First-principles data

SevenNet-l3i5+D3(BJ) (machine-learned potential) predicts that bulk Janus 3R-MoSSe (remark: without LO-TO splitting) has a highest phonon wavenumber at q = 0 (without LO–TO splitting) of 417 cm⁻¹. Experiment gives MoSSe (Janus 2H-type monolayer, P3m1) a highest zone-centre phonon of 441 cm⁻¹ (monolayer, 298 K, Raman).